{"compound": "xenotime TbPO4", "method": "PBE0", "high-frequency relative permittivity": 3.01}
{"compound": "InCl3", "space_group": "C2/m", "method": "optB86b-vdW", "cell volume per atom [Å³/atom]": 26.6}
{"compound": "LiNO3", "space_group": "R-3c", "lab value": "formation enthalpy = -482.33 kJ/mol (298 K)", "method": "r²SCAN", "heat of formation [eV atom⁻¹]": -1.03}
{"compound": "CuLaOTe", "space_group": "P4/nmm", "method": "GGA-PBEsol", "cell volume per atom [Å³/atom]": 19.6}
{"compound": "MnPt", "space_group": "P4/mmm", "method": "DFT-LDA", "heat of formation [eV atom⁻¹]": -0.24}
{"compound": "ZnDyCsTe3", "space_group": "Cmcm", "method": "HSE", "heat of formation [eV atom⁻¹]": -1.30}
{"compound": "B2 YMg", "space_group": "Pm-3m", "lab value": "volume = 27.20 Å³/atom (diffraction)", "method": "vdW-DF3-opt2", "cell volume per atom [Å³/atom]": 26.8}
{"compound": "OsO2", "space_group": "P42/mnm", "method": "GGA-PBEsol", "net magnetization [Bohr magnetons per atom]": 0.00}
{"compound": "ferroelectric TaLiO3", "method": "r²SCAN+rVV10", "E_coh [eV atom⁻¹]": 6.68}
{"compound": "GdIn3", "space_group": "Pm-3m", "method": "revPBE", "heat of formation [eV atom⁻¹]": -0.42}
{"compound": "columbite Nb2CaO6", "system": "r2SCAN-optimized structure", "method": "GLLB-SC", "calculated Eg^dir [eV]": 6.32}
{"compound": "rock-salt KI", "system": "geometry: r2SCAN-rVV10", "lab value": "electronic permittivity = 2.62 (square of refractive index)", "method": "r²SCAN+rVV10 with independent particles and r²SCAN+rVV10's gap", "high-frequency relative permittivity": 3.08}
{"compound": "SrN6", "space_group": "Fddd", "lab value": "formation enthalpy = 8.8 kJ/mol (298 K)", "method": "revPBE", "heat of formation [eV atom⁻¹]": -0.03}
{"compound": "B2 RuSc", "lab value": "formation enthalpy = -89 kJ/mol (powder, direct synthesis calorimetry)", "method": "revTPSS", "heat of formation [eV atom⁻¹]": -0.48}
{"compound": "hexagonal MnAs", "lab value": "formation enthalpy = -13.7 kcal/mol (298 K)", "method": "r²SCAN", "heat of formation [eV atom⁻¹]": -0.45}
{"compound": "carobbiite (KF)", "lab value": "longitudinal speed of sound = 4.64 km/s (298 K), transverse speed of sound = 2.609 km/s (rock salt, 298 K, Hill average of single-crystal constants, ultrasonic pulse), Debye temperature = 336 K (cubic)", "method": "RPBE", "longitudinal sound velocity [km/s]": 4.33, "shear wave velocity [km/s]": 2.52, "characteristic Debye temperature Θ [K]": 298}
{"compound": "SrLiBO3", "space_group": "P21/c", "method": "B3LYP", "calculated Eg^dir [eV]": 6.66}
{"compound": "La2Ti2O7", "space_group": "P21", "lab value": "static permittivity = 46 (perovskite layer, ceramic, 298 K, textured, free (unclamped))", "method": "HSE06+D3", "total (electronic + ionic) dielectric constant": 46.8}
{"compound": "Cu4YBa2O8", "space_group": "Cmmm", "lab value": "a = 3.842, c = 27.235 Å (orthorhombic Y124, Ammm, ceramic, Ammm setting, X-ray diffraction, on the paper's own axes)", "method": "revTPSS", "lattice constant a [Å]": 3.873, "b [Å]": 26.751, "c [Å]": 3.839}
{"compound": "PbBi2S4", "space_group": "Pnma", "method": "revPBE", "remark": "it relaxed far from the starting structure", "heat of formation [eV atom⁻¹]": -0.37}
{"compound": "P-phase NaNbO3", "space_group": "Pbcm", "lab value": "volume = 11.89 Å³/atom (diffraction)", "method": "B3LYP", "cell volume per atom [Å³/atom]": 12.1}
{"compound": "antifluorite Li2Se", "lab value": "volume = 18.05 Å³/atom (diffraction)", "method": "PET-MAD (a learned potential that was trained on r²SCAN), at its own relaxed structure and not DFT's", "cell volume per atom [Å³/atom]": 17.9}
{"compound": "bixbyite In2O3", "space_group": "Ia-3", "lab value": "formation enthalpy = -926 kJ/mol (bixbyite)", "method": "BLYP", "heat of formation [eV atom⁻¹]": -1.56}
{"compound": "HgSO4", "space_group": "Pmn21", "method": "BLYP", "calculated Eg^dir [eV]": 1.63}
{"compound": "Na2O2", "space_group": "P-62m", "lab value": "volume = 12.48 Å³/atom (diffraction)", "method": "revPBE", "cell volume per atom [Å³/atom]": 13.5}
{"compound": "body-centered tetragonal In", "lab value": "bulk modulus = 39.23 GPa (298 K)", "method": "MS2", "compression modulus [GPa]": 46}
{"compound": "BaHgSe2", "space_group": "Pmc21", "method": "SCAN", "heat of formation [eV atom⁻¹]": -1.33}
{"compound": "rhombohedral S", "space_group": "R-3", "method": "HSEsol", "calculated Eg^dir [eV]": 3.33}
{"compound": "SmCsGeSe4", "space_group": "P212121", "lab value": "a = 6.707, b = 7.067, c = 18.334 Å (298 K, diffraction, on the paper's own axes)", "method": "revPBE", "lattice constant a [Å]": 6.975, "b [Å]": 7.282, "c [Å]": 19.362}
{"compound": "C15 Pt2Ce", "lab value": "a = 7.73 Å (polycrystal, X-ray diffraction)", "method": "LAK", "lattice constant a [Å]": 7.892}
{"compound": "Fe2P", "space_group": "P-62m", "method": "r²SCAN+D4", "isotropic modulus of rigidity [GPa]": 120, "polycrystalline Young's modulus E [GPa]": 308, "ν_iso": 0.280, "C11 [GPa]": 398, "C12 [GPa]": 161, "C13 [GPa]": 159}
{"compound": "Na2Be4(B2O5)(BO3)2", "space_group": "P1", "method": "rev-vdW-DF2", "calculated Eg^dir [eV]": 4.90}